DFT results

Ba3 O9 Sn1 Ta2 (space group No. 164); HSE06@PBE; theoretical band gap 2.62 eV
4H-SnS2 (space group P63mc); HSE06@PBE; theoretical band gap 1.88 eV; vs observed: band gap 2.22 eV (4-layer polytype, optical absorption)
Ba2TiSnO6 (space group P4/mmm), -2.25% biaxial strain in the (110) plane; DFT (PBEsol); theoretical band gap 1.84 eV
Al2 N1 P1 (space group No. 156), (0001) in-plane biaxial strain of -2.4%; RPBE; theoretical band gap 0.00 eV
VGeSi (space group Fdd2), +1.5% uniaxial strain along [100]; SCAN; theoretical band gap 0.00 eV
21R-SiC (space group R3m); rev-vdW-DF2; theoretical band gap 1.96 eV; vs observed: band gap 2.86 eV (21R, exciton energy gap, at 4.2 or 6 K)
Ge1 O4 Si1 (space group No. 65); HSE06@PBE; theoretical band gap 5.04 eV
Mo1 O8 Pb2 W1 (space group No. 82), -3% [110] uniaxial strain; HSE06@PBE; theoretical band gap 3.92 eV